- RbNaZnSe2 [I-4m2]: HSE calculated bandgap energy 2.33 eV
- Na2AgAsS4 [I-4]: BEEF-vdW (remark: doubtful) me* 1.12 mₑ
- Mg2SnGeO6 [R3]: BLYP me* 0.28 mₑ
- CaB2C2 [Pnnm]: OFR2 formation energy -0.29 eV/atom
- CaGeP2 [I-42d]: GGA-PBEsol calculated bandgap energy 0.59 eV
- Al3B2As5 [R3m]: HSE calculated Eg^dir 1.235 eV
- spinel MgV2O4 [Fd-3m], +3% biaxial strain in the (001) plane, other dimensions held: PBEsol+SOC (remark: not the ground state) net magnetization 0.57 μB/atom
- BaIn2Te4 [P4/nbm]: r²SCAN formation energy -0.98 eV/atom
- TlInCl3 [R3], under biaxial strain of -0.75% in the (0001) plane: GGA-PBEsol (remark: without LO-TO splitting) highest Γ-point phonon frequency 247 cm-1
- HgSO4 [Pmn21]: GGA-PBEsol calculated Eg^dir 1.878 eV
- Hf2H4SeS3 [Cm]: HSE06+D3(BJ) average volume per atom 18.7 Å^3/atom
- zinc-blende BeO: HSE calculated bandgap energy 8.68 eV; vs expt.: BeO (wurtzite, P63mc): band gap 10.6 eV
- Y2ScAlO6 [C2/m]: DFT-LDA reciprocal of the direction-averaged inverse hole effective mass 0.999 mₑ
- Rb2AgBi [Cmcm]: PET-OMat-S (machine-learned potential) VRH shear modulus G 6.09 GPa, Young's modulus (Voigt–Reuss–Hill average) 15.70 GPa, polycrystalline Poisson's ratio ν (Hill average) 0.289, speed of sound (longitudinal, polycrystalline) 2.055 km/s, aggregate shear-wave velocity VS 1.120 km/s, Debye temperature derived from elastic moduli 107.3 K
- YScCu2 [Fm-3m]: GGA-PBEsol calculated bandgap energy 0.00 eV
- BaSrWMoO8 [I-4]: PET-OMat-S (machine-learned potential) frequency of the lowest Γ-point optical mode (negative values denote imaginary frequencies) 71.98 cm-1
- LuTlSSe [P-6m2]: r²SCAN frequency of the lowest Γ-point optical mode (negative values denote imaginary frequencies) 32.29 cm-1, mean clamped-ion dielectric constant 7.145, n_avg (long-wavelength limit, mean over directions) 2.673, birefringence (ne − no) 0.142
- CaB2Te4 [Cccm]: r²SCAN+rVV10 formation energy -0.32 eV/atom
- SnVS4 [R3m]: r²SCAN+D3(BJ) average volume per atom 20.0 Å^3/atom
- HfVGe [P4/nmm]: PET-OMat-S (machine-learned potential) average volume per atom 16.6 Å^3/atom
- ScOF [F-43m]: B1WC calculated Eg^dir 6.711 eV
- GaNbO4 [C2/m]: GGA-PBEsol formation energy -2.40 eV/atom
- FrRb2I2Br [Cm]: r²SCAN me* 0.36 mₑ
- SrPtP [P-6m2]: mBEEF average volume per atom 22.0 Å^3/atom
- Pb4CdS3Se2 [I4mm]: r²SCAN average volume per atom 26.7 Å^3/atom
- Nb3MoCo2 [Fmm2]: HSE calculated bandgap energy 0.00 eV
- IrO2 [P42/mnm], uniaxial strain ∥ [100]: -1%: r²SCAN frequency of the lowest Γ-point optical mode (negative values denote imaginary frequencies) 179.0 cm-1
- PbRhF6 [R-3]: r²SCAN formation energy -2.05 eV/atom
- Cs2NbF4 [I4/mmm], on the lattice of Cs2VF4: r²SCAN+D3(BJ) near-Fermi-level density of states (DOS, window half-width ≈ 0.4 eV) 0.680 states/eV per atom
- AgSbO2 [C2/c]: r²SCAN reciprocal of the direction-averaged inverse hole effective mass 1.265 mₑ
- ScAgCuCd [F-43m]: r²SCAN frequency of the lowest Γ-point optical mode (negative values denote imaginary frequencies) 97.43 cm-1
- LiO2Cl [Cmcm], pressurized to 3 GPa: r²SCAN+D3(BJ) calculated Eg^dir 3.582 eV